According to r2SCAN, Fr<sub>2</sub>BiF<sub>6</sub> (space group P-3m1, #164) has a magnetic moment of 0.0 μB per atom.

At the r2SCAN+SOC level, VCrRh (space group P4/nmm, #129) shows an orbital moment μ<sub>L</sub> of Cr for spins parallel to the c axis of -0.008 μB, an orbital moment μ<sub>L</sub> of Rh for spins parallel to the c axis of -0.009 μB, a m<sub>orb</sub>(V) for M ∥ a of 0.007 μB and a m<sub>orb</sub>(Cr) for M ∥ a of -0.006 μB.

At the r2SCAN level, NiPd<sub>14</sub>Zn (space group Amm2, #38) shows a mean Bader effective charge Q<sub>B</sub> of Ni of 0.39 e, a mean Bader effective charge Q<sub>B</sub> of Pd of -0.07 e and a mean Bader effective charge Q<sub>B</sub> of Zn of 0.57 e.

According to G0W0 from r2SCAN, zircon-type dysprosium orthovanadate (on the r2SCAN structure) (remark: 4f levels left out) has a calculated band gap of 4.9 eV. Experiment gives DyVO4 (I41/amd) an optical gap of 3.72 eV (roughly, at an unstated temperature, by diffuse reflectance, on a polycrystal).

According to r2SCAN+rVV10 with HSE06 band edges, a film of V<sub>3</sub>Ge(111) on CrGeTe<sub>3</sub>(0001) (remark: this method failed a lab check: a barrier's change between two metals on one substrate) has an n-type SBH of 0.23 eV and a p-type SBH of 0.32 eV.

According to r2SCAN, Hf2Rh3Pt3 (space group Pmmm) has a principal EFG component V<sub>zz</sub> at the Hf site of 1.09 ×10²¹ V/m², a (V<sub>xx</sub> − V<sub>yy</sub>)/V<sub>zz</sub> at the Hf site of 0.73, a Hf quadrupolar coupling constant C<sub>Q</sub> (absolute value) of 88.5 MHz and a Hf NQR frequency ν<sub>NQR</sub> (highest line) of 17.9 MHz.

At the r2SCAN level, KBOC (K<sub>3</sub>B<sub>6</sub>O<sub>10</sub>Cl) (space group R3m, #160) (at 600 K) shows a heat-capacity-weighted anharmonic linewidth-to-frequency ratio in percent of 6.3.

At the r2SCAN+rVV10 level, BaAu<sub>2</sub>SnSe<sub>4</sub> (space group Ama2, #40) shows an Au quadrupolar coupling constant C<sub>Q</sub> (absolute value) of 396 MHz and an Au NQR frequency ν<sub>NQR</sub> (highest line) of 212 MHz.

According to HSE06, KPa2S5 (space group Immm) has a largest absolute integrated magnetization in any Pa atomic sphere of 0.90 μB.

According to r2SCAN, the 193Ir Mössbauer spectrum of MgNiIr (space group Imma) has an Ir quadrupole splitting of -2.72 mm/s, a principal EFG component V<sub>zz</sub> at the Ir site of -17.5 ×10²¹ V/m² and a (V<sub>xx</sub> − V<sub>yy</sub>)/V<sub>zz</sub> at the Ir site of 0.20.

According to r2SCAN, NaAgCrBr<sub>6</sub> (space group P312, #149) has a magnetic Curie temperature of 76 K, a T<sub>MFA</sub> of 85 K, a Weiss constant θ of 85 K and a width of the magnon spectrum of 26 meV.

According to r2SCAN, Ca<sub>2</sub>NbO<sub>4</sub> (space group Pbam, #55) has an effective electron mass in the b direction of 4.8 m_0, an electron effective mass along the c axis of 5.9 m_0 and an electron effective mass along [100] of 6.3 m_0.

According to r2SCAN, Zr<sub>4</sub>PtAu (space group P4/mcc, #124) has a modulus of rigidity of 21.4 GPa, an elastic modulus (E) of 60.8 GPa and a universal anisotropic index of 7.9.

At the r2SCAN with HSE06 band edges level, Co<sub>Al</sub> in kappa-aluminum(III) oxide (site 4a at 0.18 0.66 0.01, in the growth that favours it most) shows a midgap formation energy of 0.27 eV.

According to r2SCAN, MoPd<sub>2</sub>Au (space group R3m, #160) has a principal EFG component V<sub>zz</sub> at the Mo site of -0.91 ×10²¹ V/m², a Mo quadrupolar coupling constant C<sub>Q</sub> (absolute value) of 0.484 MHz, a Mo NQR frequency ν<sub>NQR</sub> (highest line) of 0.145 MHz, a principal EFG component V<sub>zz</sub> at the Au site of 10.9 ×10²¹ V/m² and a (V<sub>xx</sub> − V<sub>yy</sub>)/V<sub>zz</sub> at the Au site of 0.00.

According to r2SCAN with HSE06 band edges, F<sub>O</sub> in Bi<sub>2</sub>MgO<sub>4</sub> (space group C2/m, #12) (site 4i at 0.38 0 0.55) has an acceptor level (0/1-) below E<sub>c</sub> of 0.08 eV.